DFT results

| crystal | symmetry | system | functional | remark | electron effective mass [m₀] | lab value |
|---|---|---|---|---|---|---|
| cubic perovskite CsPbBr₃ | - | - | SCAN | - | 0.21 | - |
| NaLaZr₂O₆ | Pmma, No. 51 | Pmma chemical order, 67% hetero-pairs | r2SCAN | doubtful | 0.76 | - |
| hexagonal delafossite CuScO₂ | - | -2% isotropic strain within the (0001) plane | PBE | doubtful | 1.15 | - |
| CuGaSiO₄ | I2₁2₁2₁, No. 24 | P = 3 GPa | PBEsol | - | 0.54 | - |
| scheelite-type NaLaW₂O₈ | I4̄, No. 82 | uniaxial [001] strain of +1% | r2SCAN+rVV10 | - | 1.78 | - |
| FeAsS | P21/c | -4.5% biaxial strain in the (100) plane | r2SCAN | doubtful | 1.99 | - |
| Li₆AsPO₈ | P23, No. 195 | - | r2SCAN | - | 0.68 | - |
| YSc₂In₂N₅ | R3̄m, No. 166 | - | PBE | - | 0.59 | - |
| TiO₂ | Fd3̄m, No. 227 | - | PBE | - | 0.96 | TiO2 (anatase, I41/amd): electron mass = 1 m_e (smallest effective mass, slightly oxygen-deficient) |
| Ca₂AuN | Fm3̄m, No. 225 | P = 2.5 GPa | AM05 | doubtful: the gap is so narrow that the bands may be inverted | 0.14 | - |
| Al₄P₃As | Cm, No. 8 | - | PBEsol | doubtful | 0.31 | - |
| BaS₂ | C2/c, No. 15 | - | r2SCAN | doubtful | 0.44 | - |
| Cd₂Sc₂InGaO₈ | C2/m, No. 12 | -3% biaxial strain in (010), no Poisson relaxation | WC | - | 0.26 | - |
| SnSi₃O₈ | Immm, No. 71 | - | r2SCAN | - | 0.36 | - |
| CuBiBr₂I₂ | P2/m, No. 10 | - | vdW-DF-C09 | - | 0.52 | - |
| Pb₂SbNbO₆ | Amm2, No. 38 | - | PBEsol | - | 0.58 | - |
| Sc₂LuAlO₆ | P6̄m2, No. 187 | P = 3 GPa | PBEsol | - | 0.58 | - |
| Ge₂SeTe | P3m1, No. 156 | uniaxial [112̄0] strain of +0.75% | PBEsol | doubtful: the gap is so narrow that the bands may be inverted | 0.15 | - |
| Ge₂SiN₄ | P2₁/m, No. 11 | uniaxial [001] strain of +2% | PBE | - | 0.32 | - |
| SnPtS₄ | P2/m, No. 10 | - | TASK | - | 0.53 | - |
| CuBiO₂ | P3m1, No. 156 | P = 8 GPa | mBJ | - | 1.80 | - |
| Ba₃AlAs₃ | Cmce, No. 64 | under +2.25% shear between [010] and [001] | PBE+D3(BJ) | - | 0.66 | - |
| SnSi₅C₆ | P3m1, No. 156 | - | PBE | - | 0.42 | - |
| AgGaSeTe | Cc, No. 9 | -2.4% isotropic strain within the (001) plane | PBE | - | 0.05 | - |
| tetragonal GeO₂ | - | uniaxial [100] strain of +1.6% | PBE | - | 0.21 | - |
| BaCaTi2O6 | P4/mmm | -0.75% biaxial strain in the (001) plane | PBE | - | 0.55 | - |
| zinc-blende InP | F4̄3m, No. 216 | -1% isotropic strain within the (001) plane | SCAN | - | 0.06 | unstrained InP (zincblende, F-43m): electron mass = 0.078 m_e |
| alpha-Ga₂O₃ | - | uniaxial [0001] strain of -2% | r2SCAN | - | 0.25 | Ga2O3 (alpha (corundum, rhombohedral), R-3c): electron mass = 0.316 m_e (film, along c, infrared ellipsometry) |
| SnHf₂SiO₈ | P2, No. 3 | - | PBE | - | 1.65 | - |
| ZrCl₄ | P2/c, No. 13 | uniaxial [100] strain of -2% | LDA | doubtful | 2.99 | - |
| MoSeS | P-3m1 | +1.6% biaxial strain in the (0001) plane, other dimensions held | rev-vdW-DF2 | - | 0.60 | - |
| GeSi2 | I-4m2 | +1% uniaxial strain along [001] | GFN1-xTB (tight binding) | - | 0.33 | - |